DFT results

ordered Sc0.2Al0.8N in Imm2, #44 by N12 (remark: doubtful) => direction-averaged hole mass mh (harmonic mean) 1.536 m₀
Ta2Ir5Co in Amm2, +1% biaxial strain in the (001) plane by LDA => density of states within about 0.2 eV of the Fermi energy 0.495 states/eV per atom
CoAuAl in F-43m by SOGGA (remark: not the ground state) => atomic volume 16.5 Å^3/atom
AuCuBi2O2Se2 in P-4m2, #115 by r2SCAN => formation enthalpy -0.65 eV atom⁻¹
lutetium pyrosilicate (Lu2Si2O7) in C2/m, #12, under +3.38% shear between [001] and [010] by PET-OMAD-S (machine-learned potential) => E_strained − E_unstrained 3.178 meV per atom, shear stress component 2.288 GPa
LiVBr4 in P2/m, spins parallel by rVV10 => atomic volume 25.0 Å^3/atom
B2 HfRu, uniaxially strained by +3% along [111], zero transverse strain by BLYP => density of states within about 0.2 eV of the Fermi energy 0.285 states/eV per atom, mean Fermi speed 5.742 10⁵ m/s, E_strained − E_unstrained 11.90 meV per atom, uniaxial stress (+ tensile, − compressive) 6.989 GPa
ordered Hf0.5Zr0.5S1.25Se0.75 in Pm, #6 by rev-vdW-DF2 => atomic volume 23.3 Å^3/atom
Ti5C4O in R-3m, #166 by HSE06 => formation enthalpy -1.37 eV atom⁻¹
Mn2Pd4InPb in R-3m, #166 by r2SCAN => magnetic moment 1.11 Bohr magnetons per atom
Ti2Co3NiAl10 in Amm2, #38, uniaxially strained by -0.8% along [010] by r2SCAN => density of states within about 0.4 eV of the Fermi energy 0.408 states/eV per atom, E_strained − E_unstrained 0.705 meV per atom, uniaxial stress (+ tensile, − compressive) -2.193 GPa
antiperovskite Sc3InN in Pm-3m by rev-vdW-DF2 => density of states within about 0.2 eV of the Fermi energy 0.477 states/eV per atom, isotropic shear modulus μ (Hill approximation) 83.59 GPa, polycrystalline Young's modulus (Hill) 199.6 GPa, C11 218.5 GPa, C12 53.75 GPa, C44 84.42 GPa
GaAl4BP6 in Cm, +3% uniaxial strain along [010], other dimensions held by r2SCAN => direction-averaged hole mass mh (harmonic mean) 0.403 m₀, E_strained − E_unstrained 8.593 meV per atom, uniaxial stress (+ tensile, − compressive) 4.760 GPa
Lu3GeS2 in C2/c, #15 by PBEsol => atomic volume 20.2 Å^3/atom
C20H8N2S4 in P21, #4 by HSE12 => computed band-gap energy 2.47 eV
SnPt3Te8 in P2/m, -4.5% biaxial strain in the (010) plane by r2SCAN => density of states within about 0.4 eV of the Fermi energy 0.330 states/eV per atom, E_strained − E_unstrained 32.89 meV per atom, average in-plane stress (tensile positive) -4.590 GPa
BaBi2HfO6 in R3, +2.25% shear strain between [0001] and [1-100] by r2SCAN => E_strained − E_unstrained 0.517 meV per atom, shear stress component 0.455 GPa
Mn3As in Pm-3n, #223 by PBEsol+SOC => magnetic moment 0.84 Bohr magnetons per atom
Pt3Ge in I4/mcm, at 3 GPa by LDA (remark: doubtful: the average over energy may be far from the value at the Fermi level itself, and can even change the other way) => density of states within about 0.2 eV of the Fermi energy 0.258 states/eV per atom
Ge7SSe5Te in R3m, #160 by SCAN+rVV10 => computed band-gap energy 0.44 eV
CsH3Cd2S2O10 in C2/m by AM05 => average electron effective mass 0.48 m₀
AgInTe2 in Pmc21 by GW (G0W0@HSE06) => E_onset (α = 10 μm⁻¹) 2.204 eV, spectral reflectance at 589 nm 27.84 %, refractive index at 589 nm 3.175, extinction coefficient at 589 nm 0.411, refractive index at 193 nm 1.528, extinction coefficient at 193 nm 2.209; vs experiment: AgInTe2 (chalcopyrite, I-42d): refractive index = 3.4
Ni3In in P63/mmc, #194 by HSE06 => density of states within about 0.2 eV of the Fermi energy 0.380 states/eV per atom, electron spin polarization in an energy window around EF -34.86 %, maximum site-projected spin moment 0.669 Bohr magnetons
alpha-quartz germania by PET-MAD-S 1.6 (machine-learned potential) => atomic volume 13.7 Å^3/atom; vs experiment: volume = 13.53 Å³/atom (diffraction)